Formula & Space group & Case & Theory & Remark & Result & measured \\
\hline
CaF2 & Fm-3m & - & GGA-PBE & - & mean electronic relative permittivity 2.284; long-wavelength refractive index (mean over directions) 1.511; birefringence (extraordinary less ordinary index) 0.000 & electronic permittivity = 2.05, refractive index = 1.434 (at 589 nm); CaF2 (Fm-3m): size of the birefringence = 0.0025 (evaporated film, from columnar microstructure, optic axis normal to film) \\
Mn$_2$PSbSe$_6$ & - & nanosheet & GGA-PBE & - & net magnetic moment 0.80 μB/atom & - \\
MgS$_3$Zn$_2$ & Cm & ordered Cm structure & PBEsol+D3(BJ) & doubtful: it includes the strain energy of another functional's geometry & formation energy -1.07 eV/atom & - \\
Ga5AlAs6 & P3m1 & - & HSE06@PBE & - & calculated smallest direct gap 1.030 eV & - \\
FeLuTe$_3$ & Pm$\bar{3}$m & keeping the LaFeTe$_3$ lattice & AM05 & doubtful & net magnetic moment 0.61 μB/atom & - \\
Al$_2$InN$_4$Sc & P2/m & ε_[001] = +1.6%, uniaxial & SCAN & - & calculated band gap 2.31 eV & - \\
lithium iodide & Fm$\bar{3}$m & pressure: 3 GPa & PW91 & - & calculated band gap 4.39 eV & LiI (Fm-3m) at ambient pressure: optical gap = 5.94 eV (lowest exciton peak) \\
hafnium zirconate & R$\bar{3}$m & pressure: 6 GPa & MACE-MPA-0 (machine-learned potential) & without LO-TO splitting & highest zone-center phonon frequency 593 cm-1 & - \\
C$_5$HfSi$_4$ & I$\bar{4}$ & - & HSE06@PBE & - & calculated band gap 2.57 eV & - \\
Ge$_2$S$_5$Sc$_2$ & P$\bar{3}$m1 & - & HSE & - & calculated band gap 1.36 eV & - \\
TiSSe & Cm & - & PET-OMat-S (machine-learned potential) & - & volume 21.2 Å³/atom & - \\
NbTaTe$_4$ & P$\bar{6}$m2 & - & LDA & - & density of states within about 0.2 eV of the Fermi level 0.981 states/eV per atom & - \\
CdSe$_2$Zn & P$\bar{4}$m2 & - & r²SCAN+D3(BJ)-ATM & - & lowest optical phonon at the zone centre (negative if imaginary) 53.10 cm⁻¹ & - \\
cubic BaZrO3 & Pm-3m & -1% uniaxial strain along [111] & GGA-PBE & doubtful & static dielectric constant 63.6 & unstrained BaZrO3 (cubic perovskite, Pm-3m): static permittivity = 36 (ceramic, 300 K, dielectric spectroscopy) \\
B$_2$K$_2$O$_7$V$_2$ & P$\bar{3}$1c & - & PBE+U & - & volume 15.7 Å³/atom & - \\
CGeSi$_2$ & Cm & ε_[010] = +1%, uniaxial & r²SCAN & - & calculated band gap 0.00 eV & - \\